Compound & Symmetry & System & Theory & Remark & Result & observed \\
\hline
fluorite-type PtAl$_{2}$ & - & -1.2% uniaxial deformation along [001] & MEAM (force field) & - & strain energy per atom -0.779 meV/atom; axial stress under uniaxial loading (tensile positive) 1.008 GPa & - \\
SrZn$_{2}$InSi & I4mm & - & LDA & doubtful: it includes the strain energy of another functional's geometry & ΔE$_{f}$ -0.28 eV/atom & - \\
Li$_{2}$LaRhO$_{4}$ & P2/m & - & PBEsol+DMFT & - & calculated VBM–CBM gap 1.92 eV & - \\
BaCdBiH & P3m1 & - & RPA@r2SCAN & - & ΔE$_{f}$ -0.63 eV/atom & - \\
Mg4Au3Ga & P4/mmm & - & SevenNet-l3i5 (machine-learned potential) & - & shear modulus (VRH average) 9.03 GPa; Hill Young's modulus E$_{H}$ 25.97 GPa; elastic modulus C$_{11}$ 72.24 GPa; elastic modulus C$_{12}$ 67.90 GPa; elastic modulus C$_{13}$ 67.72 GPa; elastic modulus C$_{33}$ 75.13 GPa & - \\
Zr$_{4}$NiSi & I422 & - & r²SCAN & - & electronic density of states near the Fermi level (within about 0.2 eV) 1.046 states/eV per atom; unscreened plasma energy averaged over polarisation directions 2.989 eV; Drude plasma frequency for light polarized in the basal plane 2.788 eV; c-axis Drude plasma frequency 3.357 eV; direction-averaged ρλ 15.55 10⁻¹⁶ Ω m²; in-plane ρλ product 16.57 10⁻¹⁶ Ω m² & - \\
Ca10MgCd & I4/mmm & - & OFR2 & - & average volume per atom 37.0 Å³/atom & - \\
AlSiS3 & P-31m & - & HISS & - & Θ$_{D}$ (elastic) 544.2 K & - \\
Na$_{4}$H$_{2}$O$_{2}$BrCl & Pm & -2% uniaxial deformation along [010] & HSE & without LO-TO splitting & highest Γ-point phonon frequency 3822 1/cm & - \\
SrGe$_{2}$Se$_{3}$ & P$\bar{3}$m1 & - & MS-B86bl & - & ΔE$_{f}$ -0.70 eV/atom & - \\
hexagonal β-CuCNS & - & +1% isotropic strain within the (10$\bar{1}$0) plane & r2SCAN+D3(BJ)-ATM & - & average electronic part of the relative permittivity 4.567; isotropically averaged refractive index n(λ → ∞) 2.137 & - \\
BiInO$_{2}$S & P4mm & in the unit cell of BiGaO$_{2}$S & r²SCAN & - & softest optical mode frequency at q = 0 (negative if unstable) 103.7 1/cm; average electronic part of the relative permittivity 6.481; isotropically averaged refractive index n(λ → ∞) 2.546; refractive index difference n$_{e}$ − n$_{o}$ -0.307 & - \\
Pb$_{3}$CdSe$_{4}$ & C2/m & - & HSE & - & calculated VBM–CBM gap 1.23 eV & - \\
LiTiPdIn & F$\bar{4}$3m & - & GGA-PBEsol & - & ΔE$_{f}$ -0.50 eV/atom & - \\
SrCuBiSe$_{3}$ & P2$_{1}$/m & - & r²SCAN & - & average volume per atom 26.6 Å³/atom & - \\
RbLaSTe & R3m & - & r²SCAN & - & average volume per atom 35.7 Å³/atom & - \\
TaN & Pm$\bar{3}$m & - & r²SCAN & - & lattice parameter a 4.230 Å; crystallographic density D$_{x}$ 12.83 g/cm3; ⟨d$_{NN}$⟩ 2.115 Å; mean bond length at the Ta site for 4-fold coordination 2.115 Å & TaN (phase not stated): density 14.4 g/cm³ \\
Y$_{2}$Ir$_{2}$Li & Immm & - & GGA-PBEsol & - & B$_{0}$ 98 GPa & - \\
Rh$_{2}$Ir & Immm & - & vdW-DF-cx & - & electronic density of states near the Fermi level (within about 0.2 eV) 1.105 states/eV per atom; average Fermi velocity 4.950 10⁵ m/s & - \\
CH4 & I-43m & - & HSE06+D3 & doubtful: two programs disagree under rVV10 & lattice parameter a 4.546 Å & - \\
CoAl7 & P2/m & on the lattice of AgAl7 & GGA-PBEsol & - & electronic density of states near the Fermi level (within about 0.2 eV) 0.515 states/eV per atom & - \\
Hf$_{2}$TiSiO$_{8}$ & I$\bar{4}$m2 & under 6 GPa & HSE & - & calculated VBM–CBM gap 5.63 eV & - \\
MgBe$_{3}$Se$_{4}$ & P$\bar{4}$3m & - & HSE06+BSE & - & real part of the complex refractive index at 589 nm with excitonic effects 2.554 & - \\
Cu$_{2}$ZnI$_{4}$ & I$\bar{4}$2m & +1% uniaxial deformation along [100] & HSE & - & calculated smallest direct gap 3.089 eV & Cu2ZnI4 (I-42m): band gap 3.1 eV (film, optical absorption) \\
FrAgS & Cmcm & - & GGA-PBEsol & - & B$_{0}$ 16 GPa & - \\
ScSbSe & P4/nmm & +3% uniaxial deformation along [001] & r²SCAN & - & softest optical mode frequency at q = 0 (negative if unstable) 47.67 1/cm & - \\
MgGeN2 & Cm & - & GGA-PBEsol & - & ΔE$_{f}$ -0.58 eV/atom & - \\
PtCo$_{3}$Al$_{4}$ & P4/mmm & - & PBEsol+DMFT & - & maximum dynamically screened moment of a d shell in the paramagnetic state 0.123 μ_B; largest instantaneous d-electron local moment 1.320 μ_B; quasiparticle mass enhancement factor m*/m$_{b}$ 1.301 & - \\
Nb$_{5}$Mo$_{3}$ & Pmm2 & - & GGA-PBEsol & - & B$_{0}$ 217 GPa & - \\
fluorite CeO$_{2}$ & - & -1.5% isotropic strain within the (110) plane & HSE06+BSE & doubtful & lowest direct exciton binding energy 0.418 eV; first bright exciton energy E$_{X}$ 3.281 eV; real part of the complex refractive index at 589 nm with excitonic effects 2.712 & unstrained CeO2 (Fm-3m): refractive index 2.31 (at 589 nm) \\
In$_{3}$AlO$_{6}$ & P$\bar{6}$m2 & +0.8% uniaxial deformation along [11$\bar{2}$0] & HSE & - & average volume per atom 12.2 Å³/atom & - \\
MgZn$_{3}$O$_{4}$ & P$\bar{4}$m2 & - & N12-SX & - & calculated VBM–CBM gap 3.08 eV & Mg0.25Zn0.75O (alloy, wurtzite, P63mc): band gap 3.8 eV (film, 300 K, optical absorption) \\